Computed values

formula	space group	case	method	remark	calculated bandgap energy [eV]	measured
Si7C	#38	biaxially strained by -3% in the (010) plane, cell otherwise fixed	HSE06	-	0.00	-
PtNiSi	#156	+3.6% axial strain along [1-100] at fixed cross-section	r²SCAN	-	0.00	unstrained PtNiSi (P-62m): band gap = 0 eV (metallic, no gap)
Ag2Pd3Sn2	R3m	-	PBEsol	-	0.00	-
Rb2TeO2F4	#87	under uniaxial strain of -1.6% in the [001] direction	HSE06	-	5.33	-
RuPtGaAl	#216	-	HISS	-	0.00	-
PbHfO3	Cm	-	HSE06	-	3.64	PbHfO3 (perovskite, Pbam): band gap = 3.4 eV (optical measurement)
Au4H4SeS3	Cm	-0.8% biaxial strain in the (100) plane	r2SCAN+D3(BJ)-ATM	-	1.84	-
TlCu3O2	#164	-	PBEsol	doubtful: it relaxed to a cell whose proportions differ from the given one's by over 8%	0.21	-
Y4MoAl3	#139	lattice parameters set to Sc4MoAl3 values	HSE06	-	0.00	-
Hf2TiSnSe8	#12	-	LDA	-	0.00	-
InAl2As3	Imm2	at 1 GPa	PBEsol	-	1.12	-
Ni2MnCu	#15	-	HSE06	not the ground state	0.00	-